HSE run on Pb2O3 (space group P21/c) finished: theoretical band gap = 2.00 eV
HSE run on orthorhombic Si5O4N4 (space group Pmn2_1, orthorhombic) finished: theoretical band gap = 6.31 eV
r²SCAN run on Bi16AuZr15O56 (space group P1) finished: theoretical band gap = 0.58 eV
r²SCAN run on tetragonal Zn3GeAs2S2 (space group P-4m2, tetragonal) finished: theoretical band gap = 0.65 eV
r²SCAN run on Ni2SeS (space group R3m) finished: theoretical band gap = 0.00 eV
HSE run on cubic TiCa2O4 (space group Fd-3m, cubic) finished: theoretical band gap = 5.69 eV
r²SCAN run on L12 GaFe3 finished: theoretical band gap = 0.00 eV
HSE run on trigonal TiGe2O6 (space group P321, trigonal) finished: theoretical band gap = 4.14 eV
HSE run on cubic Mo5O12 (space group P2_13, cubic) finished: theoretical band gap = 1.97 eV
HSE run on rhombohedral Y2LiSbO6 (space group R3, rhombohedral) finished: theoretical band gap = 5.49 eV
HSE run on Ca3Bi2Al2O3 (space group R32) finished: theoretical band gap = 1.98 eV
HSE run on monoclinic Mg3MnB8F32 (space group P2/m, monoclinic) finished: theoretical band gap = 7.46 eV
HSEsol run on triclinic InMg8Te6Se3 (space group P1, triclinic) finished: theoretical band gap = 1.06 eV
HSE run on chalcopyrite AgAlS2 (space group I-42d) finished: theoretical band gap = 3.14 eV; vs measured: band gap = 3.13 eV (single crystal, room-temperature gap)
HSE run on tetragonal RbB5C (space group P4/m, tetragonal) finished: theoretical band gap = 1.78 eV
GGA-PBEsol run on PdAs3 (space group Im-3) finished: theoretical band gap = 0.00 eV